DFT results

crystal; space group; theory; bulk modulus [GPa]; observed
Ge₂Te; #63; r2SCAN+D4; 33; -
Ag₄In; #87; r2SCAN meta-GGA; 94; -
FeCo₅; #123; r2SCAN meta-GGA; 205; -
chalcopyrite zinc tin antimonide; -; r2SCAN+rVV10; 50; bulk modulus 52.6 GPa (polycrystal, from pulse-echo speeds of sound extrapolated to zero porosity)